DFT results

Rb6PtSn in Amm2 | r²SCAN | magnetisation 0.010 T | spin polarisation at Fermi level 3 %
quadruple perovskite BiMn7O12 in Cm, No. 8 | r²SCAN | magnetisation 1.58 T | spin polarisation at Fermi level 100 %
L21 Co2FeGa | r²SCAN | magnetisation 1.32 T | spin polarisation at Fermi level 6 %; vs experiment: saturation moment per atom = 1.292 μB
double perovskite Sr2MnReO6 | r²SCAN | magnetisation 0.34 T | spin polarisation at Fermi level 6 %; vs experiment: saturation moment per atom = 0.28 μB (double perovskite, 4.2 K, at 5 T)
Co3TeO8 in R-3m | r2SCAN+U+rVV10 | magnetisation 0.092 T | spin polarisation at Fermi level -100 %
La2Co3 in P-3m1 | r2SCAN+rVV10 | magnetisation 0.65 T | spin polarisation at Fermi level -18 %
cubic perovskite SrCoO3 in Pm-3m | r²SCAN | magnetisation 0.64 T | spin polarisation at Fermi level -62 %; vs experiment: saturation moment per atom = 0.5 μB (cubic perovskite)
Ag2IrF8 in C2/m, No. 12 | r2SCAN+rVV10 | magnetisation 0.23 T | spin polarisation at Fermi level -100 %